Computed values

At the PBEsol level, a sheet of AgCrP2Se6 shows a max. atomic spin moment ms of 2.680 μB.
At the PBEsol level, MnCoSn2 (P6/mmm) shows a max. atomic spin moment ms of 2.180 μB.
At the HSE06 level, Rb2AgTiF6 (Fm-3m) shows a max. atomic spin moment ms of 0.929 μB.
According to PBE+U, MnV3O6F2 (Amm2) has a max. atomic spin moment ms of 4.080 μB.
According to PBE, CdCuAl4O8 (F-43m) (+2% biaxial strain in the (001) plane, other dimensions held) has a max. atomic spin moment ms of 0.588 μB, a strain energy per atom of 8.701 meV per atom and an average of the two in-plane principal stresses (tension taken as positive) of 6.875 GPa.
At the PBE+U level, CsEuI3 (P63/mmc) shows a max. atomic spin moment ms of 6.740 μB.
According to LDA, CdMnS2 (R3m) (remark: not the ground state) has a max. atomic spin moment ms of 4.140 μB.
At the PBE+U level, EuGe2Si4C8 (Imm2) shows a max. atomic spin moment ms of 6.690 μB.
According to HSE06, Rb4CrPtF12 (R-3m) (on the lattice of K4CrPtF12) has a max. atomic spin moment ms of 1.727 μB.
At the LDA level, a freestanding sheet of CrGeTe3 (on the lattice of CrSiTe3) shows a max. atomic spin moment ms of 3.410 μB.
According to PBE, pyrolusite (MnO2) (remark: not the ground state) has a max. atomic spin moment ms of 2.557 μB. As measured, it has an ordered moment of 2.34 μB (for Mn).
According to PBEsol, LaTiO3 (P3m1) (remark: doubtful) has a max. atomic spin moment ms of 0.614 μB. Measurements on LaTiO3 (orthorhombic, Pnma) find an ordered moment of 0.46 μB (for Ti).
According to PBE, SrMn4Cu4As4 (I4/m) has a max. atomic spin moment ms of 3.330 μB.
According to PBE+D2, MnCoOS (Cm) (+2% uniaxial strain along [010]) has a max. atomic spin moment ms of 3.631 μB.
According to r2SCAN, Co3Al2GeO8 (Imm2) has a max. atomic spin moment ms of 2.436 μB.
According to LDA+U, a freestanding sheet of MnCdCl4 has a max. atomic spin moment ms of 4.603 μB.
According to PBE+U, Mn3SO6 (R3) has a max. atomic spin moment ms of 4.610 μB.
According to r2SCAN, CsNiCl3 (P63/mmc) has a max. atomic spin moment ms of 1.577 μB. In the lab, it shows an ordered moment of 1.05 μB (for Ni, extrapolated to 0 K).
According to HSE03, AgCrTe2 (P-3m1) has a max. atomic spin moment ms of 3.559 μB.
At the PBEsol level, La2TiGaO6 (P4/mmm) (at 5 GPa) shows a max. atomic spin moment ms of 0.310 μB.
At the PBEsol level, LiMnF3 (R-3) (-1% biaxial strain in the (11-20) plane) shows a max. atomic spin moment ms of 4.073 μB, a strain energy per atom of 0.646 meV per atom and an average of the two in-plane principal stresses (tension taken as positive) of -0.880 GPa.
At the PW91 level, hexagonal perovskite RbNiCl3 shows a max. atomic spin moment ms of 1.483 μB. When it is measured, the ordered moment is 1.3 μB (for Ni, neutron diffraction).
At the PBE level, Li2NiMn3O8 (R-3m) (remark: not the ground state) shows a max. atomic spin moment ms of 2.452 μB. In experiments on LiNi0.5Mn1.5O4 (P4332), the ordered moment is 2.8 μB (for Mn, at 5 K, by neutron diffraction, on a powder).
At the PBEsol level, NiPt6Ge (P4/mmm) (remark: doubtful) shows a max. atomic spin moment ms of 0.676 μB.
According to r2SCAN, perovskite InCrO3 has a max. atomic spin moment ms of 2.840 μB. Experimentally, it has an ordered moment of 2.5 μB (for Cr, at 1.5 K, by neutron diffraction, on a polycrystal).
At the LDA level, MnBr2 (C2/m) (-0.8% biaxial strain in the (001) plane) shows a max. atomic spin moment ms of 4.731 μB. In experiments on unstrained MnBr2 (CdI2 type, P-3m1), the ordered moment is 5 μB (for Mn).
At the r2SCAN level, Cs3Cu2FeF9 (P4/mmm) shows a max. atomic spin moment ms of 4.210 μB.
According to PBE, VNi15Al4 (P4/mmm) has a max. atomic spin moment ms of 0.270 μB.
At the r2SCAN level, RbNaMnO3 (Cmcm) shows a max. atomic spin moment ms of 2.730 μB.
According to PBE+U, a freestanding sheet of NiSnO2Cl2 has a max. atomic spin moment ms of 1.731 μB.
According to PBE, Mn6SnBi (P-6m2) (-3% biaxial strain in the (11-20) plane, other dimensions held) has a max. atomic spin moment ms of 1.677 μB, a strain energy per atom of 28.41 meV per atom and an average of the two in-plane principal stresses (tension taken as positive) of -11.77 GPa.
According to PBE+U, a sheet of VSSe (+0.5% biaxial strain in its plane) has a max. atomic spin moment ms of 1.319 μB, a strain energy per atom of 0.478 meV per atom and an average in-plane stress (tensile positive) of 0.489 N/m.